rhombohedral graphite (C) (space group R-3m), +1% uniaxial strain along [11-20], other dimensions held; LDA (remark: doubtful: the gap is so narrow that the bands may be crossed or inverted); calculated smallest direct gap 0.021 eV; vs observed: unstrained C (Fd-3m): smallest direct gap 7.3 eV (ultraviolet reflectance with Kramers-Kronig analysis)
C14H8Hg2I4S6 (space group P-1); rVV10 (remark: doubtful); hole mass (harmonic mean over directions) 1.620 m_e
CaAuSb (space group No. 186), biaxially strained by +2.4% in the (10-10) plane; r2SCAN-L; energy relative to the unstrained cell 5.667 meV/atom; mean in-plane stress, positive in tension 1.631 GPa
Zr2AuAg (space group No. 51); PET-OMAD-S (machine-learned potential); volume 19.3 Å³/atom
AgAuGa2Se8 (space group No. 2); r2SCAN+SOC (remark: doubtful: it includes the strain energy of another functional's geometry); energy of formation -0.19 eV/atom
Ti2Fe2Rh2SiAl (space group No. 115), using the Ti2Fe2Rh2GaAl cell parameters; GGA-PBEsol; net moment 0.12 μB/atom
fluorite-type magnesium dihydride; HSE; calculated band gap 0.00 eV
IrCo2Pt2 (space group P4/n); r²SCAN (remark: doubtful: two programs disagree under PBEsol); net moment 1.09 μB/atom
Y2RuZnC (space group No. 123), biaxially strained by +1% in the (100) plane; r2SCAN+rVV10+SOC; density of states within about 0.2 eV of the Fermi level 0.270 states/eV per atom
Au2Pb3 (space group No. 194), biaxially strained by -0.5% in the (0001) plane; GGA-PBEsol; calculated band gap 0.00 eV
TiNbC (space group No. 164), 12% unlike-species pairs, P-3m1 ordering; HSE (remark: doubtful: it includes the strain energy of another functional's geometry); energy of formation -0.70 eV/atom
Co2Ag3Al2 (space group No. 12); EAM (force field) (remark: doubtful: it relaxed to a cell whose proportions differ from the given one's by over 8%); shear modulus (Hill average) 43.84 GPa; Young's modulus (Hill average) 118.1 GPa; Poisson's ratio (Hill average) 0.347; longitudinal speed of sound in a polycrystal 4.931 km/s; transverse speed of sound in a polycrystal 2.384 km/s; elastic Debye temperature 321.8 K